{"compound": "CaZnGe", "space_group": "P-62m", "method": "SevenNet-l3i5 (machine-learned potential)", "shear modulus (Hill average) [GPa]": 23.44, "Young's modulus (Hill average) [GPa]": 60.93, "elastic constant C11 [GPa]": 74.80, "elastic constant C12 [GPa]": 30.64, "elastic constant C13 [GPa]": 41.39, "elastic constant C33 [GPa]": 82.37}
{"compound": "triclinic Cd5HgS2Se4", "space_group": "P1, No. 1", "method": "DFT (r2SCAN)", "energy of formation [eV/atom]": -0.7}
{"compound": "InGa3Se2S2", "space_group": "P-3m1", "system": "neutral Ga vacancy (next to 1 In and 3 S), 48-atom cell", "method": "r2SCAN+rVV10", "remark": "doubtful", "net spin moment of the cell [μB]": 0.375, "largest spin moment on one atom [μB]": 0.031}
{"compound": "trigonal rubidium chromium selenide (RbCrSe2)", "space_group": "P-3m1, No. 164", "method": "DFT (PBEsol)", "largest spin moment on one atom [μB]": 2.882}
{"compound": "tetragonal intermetallic Ta4NbW11", "space_group": "P-4m2, No. 115", "method": "hybrid DFT (HSE06)", "energy of formation [eV/atom]": -0.1}
{"compound": "Hf3RuPd2", "system": "(110) film, about 9 Å thick, with Rh for the outermost Pd", "method": "DFT (PBEsol)", "density of states within about 0.2 eV of the Fermi level [states/eV per atom]": 0.662}
{"compound": "trigonal Ga6P4AsSb", "space_group": "P3m1, No. 156", "system": "Ge_P center (site 4 of 4), on 1 of 16 sublattice sites", "method": "WC", "calculated gap between filled and empty levels [eV]": 0.000}
{"compound": "tetragonal cobalt hafnium silicide (Co2HfSi2)", "space_group": "I4/mmm, No. 139", "system": "Re_Si center, on 1 of 10 sublattice sites", "method": "DFT (r2SCAN)", "density of states within about 0.4 eV of the Fermi level [states/eV per atom]": 0.561}
{"compound": "monoclinic CsClF2", "space_group": "C2/m, No. 12", "system": "neutral Cl_i center, periodic cell with 32 atoms", "method": "DFT-LDA", "net spin moment of the cell [μB]": 1, "largest spin moment on one atom [μB]": 0.585}
{"compound": "hexagonal intermetallic Mg6YAg4", "space_group": "P-6m2, No. 187", "system": "neutral Va_Ag center (9-fold site), periodic cell with 33 atoms", "method": "HISS", "density of states within about 0.4 eV of the Fermi level [states/eV per atom]": 0.350}
{"compound": "tetragonal tungsten tetrachloride oxide", "space_group": "I4, No. 79", "system": "Ta_W center, on 1 of 5 sublattice sites", "method": "MS0", "remark": "doubtful: it includes the strain energy of another functional's geometry", "substitution energy [eV]": -1.0}
{"compound": "cubic zirconium(III) nitride", "method": "AM05", "density of states within about 0.4 eV of the Fermi level [states/eV per atom]": 0.314}
{"compound": "hafnium zirconium titanium sulfide (HfZrTiS6)", "system": "Cl_S center (next to 2 Hf and 1 Zr) in a sheet, with 5.56% chlorine", "method": "hybrid DFT (HSE06)", "remark": "doubtful: the k-mesh, or the interpolation on it, may be too coarse", "calculated widest gap near the Fermi level [eV]": 1.604, "calculated gap between filled and empty levels [eV]": 1.604}
{"compound": "tetragonal intermetallic Ti2MoAl", "space_group": "P4/mmm, No. 123", "system": "(110) face, film thickness 11.4 Å", "method": "rev-vdW-DF2", "calculated band gap [eV]": 0.0}
{"compound": "Ba2BiTaO6", "space_group": "R-3", "system": "W substituting for Ta, 1 in 4", "observed": "Ba2BiTaO6 (R-3): band gap = 3.2 eV (film, 40 nm, optical absorption)", "method": "r2SCAN-L", "calculated widest gap near the Fermi level [eV]": 1.774, "calculated gap between filled and empty levels [eV]": 0.215}
{"compound": "tetragonal intermetallic SrMg2AuGa", "space_group": "I4mm, No. 107", "method": "PET-OMAD-S (machine-learned potential)", "energy of formation [eV/atom]": -0.5}
{"compound": "trigonal Ga3BiSb2Se6Te3", "space_group": "P31m, No. 157", "method": "DFT-LDA", "remark": "doubtful: it includes the strain energy of another functional's geometry", "energy of mixing from GaSbSe2Te and GaBiSe2Te in the P3m1 structure [meV/atom]": 0.369}
{"compound": "Zn4SiGe3O12", "space_group": "R3", "method": "hybrid DFT (HSE06)", "volume [Å³/atom]": 9}
{"compound": "tetragonal Hg2ZnSTe2", "space_group": "I-4m2, No. 119", "method": "DFT (PBEsol)", "bulk modulus [GPa]": 50}
{"compound": "tetragonal Rb2TeBr4I2", "space_group": "I4/m, No. 87", "method": "hybrid DFT (HSE06)", "calculated smallest direct gap [eV]": 2.801}
{"compound": "monoclinic Cd3ZnSSe3", "space_group": "Pm, No. 6", "system": "neutral Va_Zn center, 32-atom supercell, elemental reference states", "method": "DFT (PBEsol)", "defect formation energy [eV]": 3.3}
{"compound": "monoclinic Ge2Si", "space_group": "P2_1, No. 4", "system": "neutral Li_i center, periodic cell with 24 atoms", "method": "hybrid DFT (HSE06)", "calculated widest gap near the Fermi level [eV]": 0.258, "calculated gap between filled and empty levels [eV]": 0.000}
{"compound": "orthorhombic intermetallic Co3Ni", "space_group": "Pmmn, No. 59", "system": "(100) face, film thickness 6.0 Å", "method": "HSE12s", "work function [eV]": 4.4}
{"compound": "tetragonal In5NP4", "space_group": "I-4, No. 82", "system": "neutral Va_In center (next to 1 N), 30-atom supercell, elemental reference states", "method": "DFT-LDA", "remark": "doubtful: it includes the strain energy of another functional's geometry", "defect formation energy [eV]": 3.3}
{"compound": "tetragonal mercury chromite", "space_group": "I4_1/amd, No. 141", "system": "neutral H_i center, periodic cell with 28 atoms", "method": "DFT (PBEsol)", "remark": "doubtful", "net spin moment of the cell [μB]": 0.257, "largest spin moment on one atom [μB]": 2.326}
{"compound": "tetragonal cesium sodium telluride (CsNaTe)", "space_group": "P4/nmm, No. 129", "method": "hybrid DFT (HSE06)", "volume [Å³/atom]": 41}
{"compound": "orthorhombic intermetallic V2RhPt3", "space_group": "Pmm2, No. 25", "system": "(110) face, film thickness 8.7 Å", "method": "HISS", "density of states within about 0.2 eV of the Fermi level [states/eV per atom]": 0.539}
{"compound": "rhombohedral strontium nickel iridium oxide (Sr3NiIrO6)", "space_group": "R-3c, No. 167", "observed": "ordered moment = 1.5 μB (rhombohedral chain structure (K4CdCl6-type), for Ni, 2 K, neutron powder diffraction)", "method": "DFT-LDA", "remark": "doubtful: the moment doesn't fit the electron count, so bands are partly filled on this k-mesh", "largest spin moment on one atom [μB]": 1.470}
{"compound": "orthorhombic intermetallic Ti5Nb", "space_group": "Amm2, No. 38", "system": "(010) face, film thickness 8.2 Å", "method": "DFT (PBEsol)", "work function [eV]": 3.5}
{"compound": "hexagonal tantalum chromium boride (Ta2CrB6)", "space_group": "P6/mmm, No. 191", "system": "neutral Va_Cr center, periodic cell with 36 atoms", "method": "hybrid DFT (HSE06)", "density of states within about 0.4 eV of the Fermi level [states/eV per atom]": 0.170, "spin polarisation near the Fermi level [%]": -6.34}
{"compound": "elpasolite Rb2NaCuF6", "system": "Zn_Cu center, on 1 of 4 sublattice sites", "method": "PBEsol+U+D3", "net spin moment of the cell [μB]": 5, "largest spin moment on one atom [μB]": 1.116}
{"compound": "orthorhombic strontium aluminum selenide (SrAl2Se4)", "space_group": "Cccm, No. 66", "system": "Hg_Al center, on 1 of 16 sublattice sites", "method": "DFT (r2SCAN)", "substitution energy [eV]": 3.6}